Computed values

Q: What does HSE06 give for monoclinic Ba$_2$GeAs$_2$ (No. 14)?
A: The strong-absorption edge at α = 10 × 10⁴ cm⁻¹ is 1.668 eV, the power reflection coefficient at 589 nm is 35.01 %, the index of refraction at 589 nm is 3.637, the extinction coefficient κ (λ = 589 nm) is 0.940, the index of refraction at 193 nm is 1.520 and the extinction coefficient κ (λ = 193 nm) is 1.993.

Task: estimate the TASK result for hexagonal InGaO$_3$ (No. 169).
Answer: strong-absorption edge at α = 10 × 10⁴ cm⁻¹ 4.796 eV, power reflection coefficient at 589 nm 6.303 %, index of refraction at 589 nm 1.671, extinction coefficient κ (λ = 589 nm) 0.000, index of refraction at 193 nm 1.772 and extinction coefficient κ (λ = 193 nm) 0.422

Q: What does SCAN0 give for Mg4ZnSTe2Se2 (P1)?
A: The strong-absorption edge at α = 10 × 10⁴ cm⁻¹ is 4.958 eV, the power reflection coefficient at 589 nm is 13.81 %, the index of refraction at 589 nm is 2.183, the extinction coefficient κ (λ = 589 nm) is 0.000, the index of refraction at 193 nm is 3.228 and the extinction coefficient κ (λ = 193 nm) is 1.330.

Task: estimate the HSE06 result for orthorhombic KAu$_2$AsSe$_4$ (No. 23).
Answer: strong-absorption edge at α = 10 × 10⁴ cm⁻¹ 2.319 eV, power reflection coefficient at 589 nm 26.73 %, index of refraction at 589 nm 3.106, extinction coefficient κ (λ = 589 nm) 0.311, index of refraction at 193 nm 2.071 and extinction coefficient κ (λ = 193 nm) 1.429

Task: estimate the r2SCAN result for tetragonal BeS (No. 136).
Answer: strong-absorption edge at α = 10 × 10⁴ cm⁻¹ 5.881 eV, power reflection coefficient at 589 nm 15.70 %, index of refraction at 589 nm 2.312, extinction coefficient κ (λ = 589 nm) 0.000, index of refraction at 193 nm 3.983 and extinction coefficient κ (λ = 193 nm) 0.843

Task: estimate the QSGW result for zinc-blende BAs.
Answer: strong-absorption edge at α = 10 × 10⁴ cm⁻¹ 3.902 eV, power reflection coefficient at 589 nm 26.48 %, index of refraction at 589 nm 3.120, extinction coefficient κ (λ = 589 nm) 0.000, index of refraction at 193 nm 4.838 and extinction coefficient κ (λ = 193 nm) 4.250
Experiment gives it a refractive index of 3.04 (at 908 nm, Fabry-Perot interference).

Q: What does HSE06 give for Li₂ZnGeS₄ (#5)?
A: The strong-absorption edge at α = 10 × 10⁴ cm⁻¹ is 4.303 eV, the power reflection coefficient at 589 nm is 15.79 %, the index of refraction at 589 nm is 2.319, the extinction coefficient κ (λ = 589 nm) is 0.000, the index of refraction at 193 nm is 2.969 and the extinction coefficient κ (λ = 193 nm) is 1.244.

Q: What does TASK give for cubic IrBiSe (No. 198)?
A: The strong-absorption edge at α = 10 × 10⁴ cm⁻¹ is 1.585 eV, the power reflection coefficient at 589 nm is 54.75 %, the index of refraction at 589 nm is 5.572, the extinction coefficient κ (λ = 589 nm) is 2.464, the index of refraction at 193 nm is 1.776 and the extinction coefficient κ (λ = 193 nm) is 2.343.

Q: What does r2SCAN give for rhombohedral Al$_6$AsP$_5$ (No. 146)?
A: The strong-absorption edge at α = 10 × 10⁴ cm⁻¹ is 3.664 eV, the power reflection coefficient at 589 nm is 25.45 %, the index of refraction at 589 nm is 3.036, the extinction coefficient κ (λ = 589 nm) is 0.000 and the extinction coefficient κ (λ = 193 nm) is 3.001.

Task: estimate the HSE06 result for Ag2HgSiS4 (Pmn21).
Answer: strong-absorption edge at α = 10 × 10⁴ cm⁻¹ 3.236 eV, power reflection coefficient at 589 nm 19.51 %, index of refraction at 589 nm 2.580, extinction coefficient κ (λ = 589 nm) 0.057, index of refraction at 193 nm 2.421 and extinction coefficient κ (λ = 193 nm) 1.199

Task: estimate the HLE17 result for Ga substituting for Al (site 2 of 2) in orthorhombic BaAl$_4$O$_7$ (No. 31) (with 12.5% gallium).
Answer: strong-absorption edge at α = 10 × 10⁴ cm⁻¹ 6.571 eV, power reflection coefficient at 589 nm 5.558 %, index of refraction at 589 nm 1.617, extinction coefficient κ (λ = 589 nm) 0.000, index of refraction at 193 nm 1.906 and extinction coefficient κ (λ = 193 nm) 0.127

Q: What does r2SCAN give for monoclinic Cd$_2$Hg$_4$S$_3$Se$_3$ (No. 8)?
A: The strong-absorption edge at α = 10 × 10⁴ cm⁻¹ is 1.857 eV, the power reflection coefficient at 589 nm is 27.17 %, the index of refraction at 589 nm is 2.993, the extinction coefficient κ (λ = 589 nm) is 0.703, the index of refraction at 193 nm is 1.745 and the extinction coefficient κ (λ = 193 nm) is 1.357.